Simulation summary

PdAu (space group R3̄m) by DFT (PBE) (remark: doubtful) -> DOS near E_F (about ±0.4 eV) 0.660 states/eV per atom
Si₃C₂Ge (space group Imm2) by DFT (PBE) -> DOS near E_F (about ±0.4 eV) 0.132 states/eV per atom
δ-MoN (space group P63mc), neutral He interstitial, 32-atom cell by r2SCAN+rVV10 -> DOS near E_F (about ±0.4 eV) 0.322 states/eV per atom
Sn₃CGe₂ (space group F222) by DFT-LDA -> DOS near E_F (about ±0.4 eV) 0.181 states/eV per atom
Co₃Ga (space group P6₃/mmc), germanium on the gallium site, 1 in 6 by DFT (PBEsol) -> DOS near E_F (about ±0.4 eV) 1.371 states/eV per atom, spin polarization near E_F -63.70 %, net magnetic moment of the simulation cell (spin only) 21.72 μB, max. atomic spin moment m_s 1.278 μB
D022 zirconium trialuminide, cadmium on the aluminum site (site 2 of 2), 1 in 27 by DFT (PBE) -> DOS near E_F (about ±0.4 eV) 0.398 states/eV per atom
yttrium tetraboride (space group P4/mbm), selenium on the boron site (site 2 of 3), 1 in 32 by r2SCAN meta-GGA -> DOS near E_F (about ±0.4 eV) 0.129 states/eV per atom
NbWS₂Se₂ (space group Pmm2), chlorine on the selenium site (next to 1 Nb and 2 W), 25% Cl by r2SCAN+rVV10 (remark: doubtful) -> DOS near E_F (about ±0.4 eV) 0.242 states/eV per atom
Sr₂CuO₂Br₂ (space group I4/mmm) by PBE+D3(BJ) -> DOS near E_F (about ±0.4 eV) 0.135 states/eV per atom
LiMgPt₄ (space group P6̄), neutral antisite magnesium on the platinum sublattice (next to 2 Li, 2 Mg and 8 Pt), 36-atom cell by DFT (PBE) -> DOS near E_F (about ±0.4 eV) 0.519 states/eV per atom
AlB2-type TaB2 (space group P6/mmm), under +0.75% of biaxial strain in the (0001) plane by TPSS -> DOS near E_F (about ±0.4 eV) 0.327 states/eV per atom
K₂CuTiS₄ (space group P6̄m2), fluorine on the sulfur site (next to 3 Cu), 1 in 16 by PW91 -> DOS near E_F (about ±0.4 eV) 0.411 states/eV per atom, net magnetic moment of the simulation cell (spin only) 0.005 μB, max. atomic spin moment m_s 0.001 μB
TiNbSi₄ (space group F222) by DFT (PBEsol) -> DOS near E_F (about ±0.4 eV) 0.280 states/eV per atom
Li (space group R-3m), under +2% of biaxial strain in the (111) plane by DFT (PBEsol) -> DOS near E_F (about ±0.4 eV) 0.471 states/eV per atom
half-Heusler MgCuBi, neutral bismuth vacancy, 24-atom cell by DFT (PBEsol) -> DOS near E_F (about ±0.4 eV) 0.278 states/eV per atom
InAlAsSb (space group R3m), neutral arsenic vacancy, 28-atom cell by AM05 -> DOS near E_F (about ±0.4 eV) 0.390 states/eV per atom
Pb₂Si₄C₃Ge₃ (space group Cm) by r2SCAN meta-GGA -> DOS near E_F (about ±0.4 eV) 0.167 states/eV per atom
Si₅C (space group I4̄m2), arsenic on the carbon site, 1 in 5 by LAK -> DOS near E_F (about ±0.4 eV) 0.116 states/eV per atom
L12 Ni₃Fe (space group Pm3̄m), zinc on the iron site, 25% Zn by DFT (PBEsol) -> DOS near E_F (about ±0.4 eV) 0.812 states/eV per atom, spin polarization near E_F -47.01 %, net magnetic moment of the simulation cell (spin only) 14.92 μB, max. atomic spin moment m_s 2.763 μB
Al2B3N2P3 (space group Cm) by DFT-LDA -> DOS near E_F (about ±0.4 eV) 0.121 states/eV per atom
HfMoN2 (space group P-6m2), Nb substituting for Hf, 1 in 9 by DFT (PBEsol) -> DOS near E_F (about ±0.4 eV) 0.301 states/eV per atom
Al₆SiGe (space group P6̄m2) by DFT (PBE) -> DOS near E_F (about ±0.4 eV) 0.437 states/eV per atom
cubic Laves phase TaCo₂, platinum on the cobalt site, 1 in 16 by DFT-LDA -> DOS near E_F (about ±0.4 eV) 1.453 states/eV per atom, spin polarization near E_F -4.83 %, net magnetic moment of the simulation cell (spin only) 2.245 μB, max. atomic spin moment m_s 0.166 μB
monoclinic tantalum ditelluride (space group C2/m) by DFT (PBEsol) -> DOS near E_F (about ±0.4 eV) 0.367 states/eV per atom
hexagonal NiSe (space group P63/mmc), neutral Ni-on-Se antisite, 32-atom cell by r2SCAN meta-GGA -> DOS near E_F (about ±0.4 eV) 0.755 states/eV per atom
2H-barium cobaltite by DFT (PBEsol) -> DOS near E_F (about ±0.4 eV) 0.448 states/eV per atom, spin polarization near E_F -70.95 %, max. atomic spin moment m_s 0.773 μB [measured: ordered moment 0.53 μB (hexagonal, chains of face-sharing CoO6 octahedra, for Co, neutron powder diffraction)]
Li₂AuCd (space group Fm3̄m), indium on the cadmium site, 1 in 8 by r2SCAN meta-GGA -> DOS near E_F (about ±0.4 eV) 0.279 states/eV per atom
Zr4WC5 (space group R-3m), neutral Zr vacancy (site 2 of 2), 30-atom cell by WC -> DOS near E_F (about ±0.4 eV) 0.391 states/eV per atom
MgGa₃ (space group P6₃/mmc), neutral hydrogen in an interstitial position, 24-atom cell by r2SCAN meta-GGA (remark: doubtful) -> DOS near E_F (about ±0.4 eV) 0.381 states/eV per atom
Fe3Co2Pt (space group Cmmm) by r2SCAN meta-GGA -> DOS near E_F (about ±0.4 eV) 0.833 states/eV per atom, spin polarization near E_F -68.45 %, max. atomic spin moment m_s 2.945 μB
WCr₃O₈ (space group Cmmm) by DFT (PBEsol) -> DOS near E_F (about ±0.4 eV) 0.291 states/eV per atom, spin polarization near E_F 69.01 %, max. atomic spin moment m_s 2.491 μB
SrCu₅ (space group P6/mmm), under +3% of biaxial strain in the (0001) plane by DFT (PBE) -> DOS near E_F (about ±0.4 eV) 0.406 states/eV per atom